First-principles data

Task: estimate the LDA result for Nb4GeSiN2 (space group P-6m2).
Answer: calculated band gap E_g 0.00 eV

Q: What does r2SCAN give for Cd4Mo (space group Im-3m) (cell parameters taken from MoIn4)?
A: The calculated band gap E_g is 0.00 eV.

Q: What does r2SCAN give for rocksalt ZnS (remark: doubtful: the gap is so narrow that the bands may be crossed or inverted)?
A: The calculated band gap E_g is 0.13 eV.
In experiments on ZnS (sphalerite, F-43m), the band gap is 3.6 eV (at Γ).

Task: estimate the PBEsol result for In3RhPd2 (space group P-3m1).
Answer: calculated band gap E_g 0.00 eV

Task: estimate the HSE06 result for LiI (space group P63/mmc).
Answer: calculated band gap E_g 4.81 eV
In the lab, LiI (Fm-3m) shows a band gap of 6.4 eV.

Q: What does HSE06 give for ordered Mg0.5Zn0.5Se (space group P-4m2) (P = 3 GPa)?
A: The calculated band gap E_g is 3.13 eV.

Task: estimate the CAM-B3LYP+SOC result for K2InBr5 (space group C2).
Answer: calculated band gap E_g 6.65 eV

Task: estimate the LDA result for PdLa3Ba (space group Pm-3m).
Answer: calculated band gap E_g 0.00 eV

Task: estimate the TASK result for Zn5MgS2Se4 (space group Cm).
Answer: calculated band gap E_g 3.23 eV

Task: estimate the HSE06 result for V3IrGeSi3 (space group R3).
Answer: calculated band gap E_g 0.00 eV

Task: estimate the rev-vdW-DF2 result for Ir2HfSc2 (space group P-3m1).
Answer: calculated band gap E_g 0.00 eV

Q: What does HSE06+D3 give for In2TeSe (space group Cm)?
A: The calculated band gap E_g is 1.23 eV.